Simulation summary

Formula	Space group	Method	Result	measured
ZrReSn2S8	C2/m	GAM	ΔE_f -0.31 eV/atom	-
Ca2Li2PAs	P-6m2	DFT-LDA	bulk modulus K 55 GPa	-
T′-lanthanum cuprate	I4/mmm	CHGNet 0.3.0 (machine-learned potential)	volume 14.6 Å³ per atom	La2CuO4 (Cmce): volume = 13.58 Å³/atom (diffraction)
AgLaMgCa	P4mm	hybrid DFT (HSE06)	lowest optical phonon frequency at Γ (imaginary shown as negative) 75.20 cm⁻¹	-